First-principles data

DFT (PBEsol) run on B2 nickel monoaluminide in Pm-3m, No. 221, hafnium replacing aluminum (Hf_Al), Hf doping level: 3.12% finished: electronic density of states near the Fermi level (within about 0.4 eV) = 0.437 states/eV per atom
DFT (r2SCAN) run on Al3Ni2IrY3 in P-62m, No. 189, (10-10) face, film thickness 18.1 Å finished: calculated band-gap energy = 0.00 eV
vdW-DF3-opt1 run on AuV8 in I4/mmm, No. 139, (110) face, film thickness 12.5 Å finished: work function φ = 4.80 eV
hybrid DFT (HSE06) run on Ca3MnN3 in Cmcm, O substituting for N (5-fold site), 1 in 12 finished: lattice parameter a = 8.454 Å, unit cell dimension b = 10.13 Å, unit-cell edge length c = 4.994 Å, mean separation between the doped site and its nearest neighbour (NN) = 1.960 Å, volume change per atom = 0.215 %
r²SCAN+SOC run on Pt4Rh3Ru2 in C2/m, No. 12, (100) face, film thickness 5.5 Å finished: work function φ = 4.98 eV
EV93 run on RbK3Au2P2 in Pm, Ba substituting for K (site 2 of 3), 1 in 12 finished: calculated widest DOS gap near the Fermi level E_F = 1.160 eV, calculated E_LUMO − E_HOMO = 0.000 eV
DFT (r2SCAN) run on Cd3Gd in P6_3/mmc, No. 194, (0001) face, film thickness 4.9 Å finished: net spin moment = 2.08 Bohr magnetons per atom
DFT (r2SCAN) run on CuFr2F6 in Fm-3m, No. 225, neutral hydrogen at an interstitial site (H_i), 36-site supercell finished: highest spin moment of any atom = 0.674 Bohr magnetons
hybrid DFT (HSE06) run on CuPt2 in P3m1, No. 156, neutral platinum-on-copper antisite defect (Pt_Cu) (next to 3 Cu and 9 Pt), 36-site supercell finished: electronic density of states near the Fermi level (within about 0.4 eV) = 0.539 states/eV per atom
PET-OMat-S (machine-learned potential) run on In5P4As in I-4 finished: frequency of the lowest Γ-point optical mode (negative values denote imaginary frequencies) = 68.44 cm^-1
DFT (r2SCAN) run on Mg6STe3Se2 in C2/m, No. 12 finished: formation energy per atom = -1.21 eV/atom
r²SCAN-L run on Bi2HgSn2 in P-1, No. 2 finished: electronic density of states near the Fermi level (within about 0.2 eV) = 0.472 states/eV per atom
PET-OMat-S (machine-learned potential) run on SnIrRuMg in F-43m, No. 216 finished: isotropic aggregate V_P = 5.044 km/s, polycrystalline transverse sound velocity = 2.796 km/s, Debye temperature Θ_D from the average sound velocity = 368.5 K
MS-PBEl run on Al5B20CN24 in P1, No. 1 finished: highest spin moment of any atom = 0.300 Bohr magnetons
DFT (r2SCAN) run on CaScSb in I4/mmm, (100) surface, 4.5 Å film finished: electronic density of states near the Fermi level (within about 0.2 eV) = 1.930 states/eV per atom
DFT (r2SCAN) run on Ga3ZnCa in I4mm, No. 107 finished: lattice parameter a = 4.158 Å, unit-cell edge length c = 11.04 Å, ρ_calc = 5.475 g/cc, nearest-neighbor distance averaged over all atoms = 2.638 Å, minimum interatomic distance = 2.441 Å
optB88-vdW run on MgZrPd2 in P4/mmm, (110) surface, 9.1 Å film finished: electronic density of states near the Fermi level (within about 0.2 eV) = 0.635 states/eV per atom
DFT (PBEsol) run on iron trigallide (FeGa3) in P4_2/mnm, No. 136 finished: formation energy per atom = -0.28 eV/atom [lab value: formation enthalpy = -99.2 kJ/mol (powder, 298 K, direct synthesis calorimetry)]
DFT (PBEsol) run on NpOs2Si2 in I4/mmm, (100) surface, 4.1 Å film finished: surface energy = 2.40 J/m^2
hybrid DFT (HSE06) run on SnGe8Si3 in Pmm2, No. 25, neutral germanium vacancy defect (Vac_Ge) (site 6 of 8), 24-atom supercell, referenced to the pure elements (remark: doubtful: it includes the strain energy of another functional's geometry) finished: energy of formation = 2.18 eV
DFT (r2SCAN) run on RuMoV2CN in C2, No. 5 finished: electronic density of states near the Fermi level (within about 0.4 eV) = 0.601 states/eV per atom, enthalpy of mixing ΔH_mix from the Imm2 end members Mo3RuCN and V3RuCN = -8.959 meV/atom
rMS-RPBEl run on C15 Co2Nb, gallium replacing cobalt (Ga_Co), 1 out of 16 finished: substitutional energy = -0.83 eV
BEEF-vdW run on Mo3Ge2Si4 in I4/mmm, No. 139 finished: electronic density of states near the Fermi level (within about 0.2 eV) = 0.109 states/eV per atom
DFT (PBEsol) run on sodium zinc antimonide (NaZnSb) in P4/nmm, No. 129, neutral sodium vacancy defect (Vac_Na), (001) biaxial strain ε = -1.5%, 24-atom cell, relative to the pure elements finished: energy of formation = 1.01 eV